First-principles data

According to optB88-vdW, a neutral Ni-on-In antisite (next to 6 In, 2 Ni and 6 Rh) in Rh5NiIn6 (space group P2/m, monoclinic) (calculated in a cell of 24 atoms) has a density of states within about 0.4 eV of the Fermi level of 0.534 states/eV per atom. At the OFR2 level, a neutral N interstitial in Cu6Zn5Ge (space group P2/m) (24-atom cell, from the pure elements) (remark: doubtful: it includes the strain energy of another functional's geometry) shows a formation energy of 1.78 eV. At the MACE-MPA-0 (machine-learned potential) level, CsUO3Br (space group P21/m) shows a bulk modulus of 21 GPa. At the rSCAN level, a SnPtO4(100) slab (space group Cmmm, orthorhombic) (film thickness 13.1 Å) (remark: doubtful: it includes the strain energy of another functional's geometry) shows a surface energy of 1.71 J/m². According to DFT-HSE06, the (11-20) surface of Sc2In2S (space group R-3m) (7.0 Å film) (remark: doubtful: it includes the strain energy of another functional's geometry) has a surface energy of 0.90 J/m². According to DFT-r2SCAN, S substituting for O (5-fold site) in Sr2NiPoO6 (space group C2/m) (1 in 18) has a substitution energy of 2.80 eV. At the DFT-r2SCAN level, HfSnO4 (space group I4_1/amd, tetragonal) shows a volume of 12.9 Å³ per atom. According to DFT-HSE06, In substituting for Sn in Pd8AuSn2 (space group P-1) (1 in 6) has a density of states within about 0.4 eV of the Fermi level of 0.310 states/eV per atom. At the DFT-r2SCAN level, Ta substituting for V in NbVS5 (space group P21/m) (1 in 4) (remark: doubtful: it includes the strain energy of another functional's geometry) shows a substitution energy of -1.70 eV. According to DFT-PBEsol, a MgYPdAu(110) slab (space group F-43m, cubic) (film thickness 11.9 Å) has a work function of 3.44 eV. According to DFT-HSE06, a NiAgCu2(11-20) slab (space group R-3m, rhombohedral) (film thickness 6.6 Å) has a density of states within about 0.2 eV of the Fermi level of 0.254 states/eV per atom. At the PBEsol+U level, Cd3ZnO4 (space group Cmmm, orthorhombic) shows a calculated band gap of 0.00 eV. In the lab, Cd3ZnO4 (alloy, Fm-3m) shows an optical gap of 2.8 eV. According to rev-vdW-DF2, a sheet of Mg2Al2S3Te2 (space group P-3m1) (1 layer) has an ionization energy of 5.45 eV. At the DD-r2SCANH level, a neutral missing Sb atom in CsRbAgSb (space group P2_1/m, monoclinic) (calculated in a cell of 32 atoms) (remark: doubtful) shows a net spin moment of the cell of 1 μB. At the BEEF-vdW level, a 2D sheet of HfV2SnS8 (space group Pm, monoclinic) (2L) shows a density of states within about 0.2 eV of the Fermi level of 0.396 states/eV per atom, a spin polarisation near the Fermi level of 93.07 % and a largest spin moment on one atom of 1.117 μB. According to r2SCAN+rVV10, a neutral C vacancy in Mn4AlSnC2 (space group P-6m2) (32-atom cell, from the pure elements) (remark: not the ground state) has a formation energy of 0.58 eV. At the HSEsol level, HfCo6As4 (space group P-6m2) shows a density of states within about 0.4 eV of the Fermi level of 0.449 states/eV per atom. At the r2SCAN+SOC level, a SrLaGa2(010) slab (space group P2_1/m, monoclinic) (film thickness 6.5 Å) shows a calculated band gap of 0.00 eV. According to PET-OMat-S (machine-learned potential), a Sb-for-Pb substitution (site 3 of 4) in Pb4SeTe3 (space group Pm, monoclinic) (1 out of 16) has a substitution energy of 1.00 eV. At the DFT-HSE06 level, a neutral Sc-on-Pt antisite (next to 2 Si) in Sc3Pt7Si4 (space group P-1, triclinic) (supercell size: 28 atoms, reference: pure elements) (remark: doubtful: it includes the strain energy of another functional's geometry) shows a formation energy of 0.98 eV. At the DFT-PBEsol level, NiGe4 (space group P4/nbm, tetragonal) shows a bulk modulus of 79 GPa. At the DFT-HSE06 level, a Fe-for-Zn substitution in beta-ZnMoO4 (1 out of 4) shows a lattice constant a of 4.702 Å, a lattice constant b of 5.765 Å, a lattice constant c of 4.868 Å, a mean distance from the doped site to its 6 nearest neighbours of 2.124 Å and a change in volume per atom of 0.037 %. According to DFT-HSE06, the (11-20) surface of MgZn3Se3Te (space group R3m) (6.2 Å film) (remark: doubtful: the k-points may have missed a band edge, or a crossing of bands) has an electron affinity of 3.23 eV. At the DFT-r2SCAN level, SrLaBiZrO6 (space group R3, rhombohedral) (remark: doubtful: two programs disagree under PBEsol) shows a hole mass (harmonic mean over directions) of 1.955 m_e, a shear modulus (Hill average) of 37.76 GPa, a Young's modulus (Hill average) of 98.92 GPa, a Poisson's ratio (Hill average) of 0.310, a longitudinal speed of sound in a polycrystal of 4.599 km/s and a transverse speed of sound in a polycrystal of 2.414 km/s. At the DFT-PBEsol level, YbPd2Pt (space group P4/mmm, tetragonal) shows a transverse speed of sound in a polycrystal of 2.036 km/s and an elastic Debye temperature of 267.1 K. According to DFT-HSE06, a neutral Al-on-Nb antisite in D022 NbAl3 (space group I4/mmm, tetragonal) (Nb-rich environment, 36 atoms per supercell) (remark: doubtful: it includes the strain energy of another functional's geometry) has a formation energy of 4.39 eV. At the BEEF-vdW level, a neutral Nb-on-Sb antisite in Nb5GaSb2 (space group C2/c) (32-atom cell) shows a density of states within about 0.4 eV of the Fermi level of 0.670 states/eV per atom. According to DD-r2SCANH, a neutral missing S atom (next to 4 Cd) in PbCd5S3Se3 (space group Cm, monoclinic) (calculated in a cell of 36 atoms) has a calculated widest gap near the Fermi level of 2.423 eV and a calculated gap between filled and empty levels of 2.423 eV. At the DFT-PBEsol level, a (10-10)-oriented film of TaW6 (slab thickness ca. 10 Å, Miller indices {541} referred to the underlying cubic lattice) shows a work function of 4.61 eV. At the PET-OMAD-S (machine-learned potential) level, a neutral missing Zn atom (8-fold site) in Hf5Zn3 (space group P4/mmm, tetragonal) (Hf-rich environment, 32 atoms per supercell) shows a formation energy of 1.06 eV. According to DFT-r2SCAN, a TiPt8(100) slab (space group I4/mmm, tetragonal) (film thickness 4.1 Å) has a mean distance to the nearest neighbour of 2.649 Å, a distance between the film's outermost nuclei of 2.677 Å and a shortest distance between two atoms of 2.552 Å. According to DFT-r2SCAN, Cu substituting for Cr in WCr4Ga (space group F-43m) (1 in 16) has a lattice constant a of 6.719 Å, a mean distance from the doped site to its 6 nearest neighbours of 2.415 Å and a change in volume per atom of 0.145 %.